First-principles data

Task: estimate the HSE06 result for NaMnSi2O6 (C2/c).
Answer: calculated band gap 3.0 eV

Task: estimate the r2SCAN result for Ta3WRu (Cmcm).
Answer: calculated band gap 0.0 eV

Q: What does HSE06 give for Ba2WO5 (Pnma)?
A: The calculated band gap is 4.3 eV.
Experiment gives it a band gap of 3.9 eV (powder, UV-vis diffuse reflectance).

Q: What does HSE06 give for Rb2GeTe5 (I4/mcm)?
A: The calculated band gap is 0.9 eV.

Task: estimate the r2SCAN result for Nb5Ga13 (Cmmm).
Answer: calculated band gap 0.0 eV

Task: estimate the HSE06 result for BeGeAsP (Cc).
Answer: calculated band gap 1.4 eV

Task: estimate the r2SCAN result for ZrSnF6 (P2/c).
Answer: calculated band gap 4.3 eV

Task: estimate the DD-r²SCANH with spin-orbit coupling result for V2MoO8 (Cmm2).
Answer: calculated band gap 2.5 eV